DFT results

Crystal & Space group & Case & measured & Method & Volume [Å³ per atom] \\
\hline
Co4 Pd3 Pt1 & #139 & - & - & r2SCAN & 13.3 \\
Ti1 V1 Zr2 & #216 & - & - & MACE-MPA-0 (machine-learned potential) & 19.1 \\
Ga2 Li2 Se3 Te1 & #5 & (010) in-plane biaxial strain of -2% & - & r2SCAN & 24.4 \\
Au1 Pd1 Zr4 & #97 & - & - & r2SCAN+SOC & 20.6 \\
Mg1 Rh1 Ti1 Tl1 & #216 & - & - & LAK & 17.7 \\
Cd1 Li1 Na1 O2 & #156 & (11$\bar{2}$0) in-plane biaxial strain of -1.5% & - & AM05 & 12.5 \\
Ir1 Si1 Ta1 & #216 & - & Ir1 Si1 Ta1 (Pnma): volume 14.64 Å³/atom (diffraction) & PBEsol & 17.1 \\
NaCaLuH6 & P-6 & -1.5% biaxial strain in the (0001) plane & - & PBEsol & 10.3 \\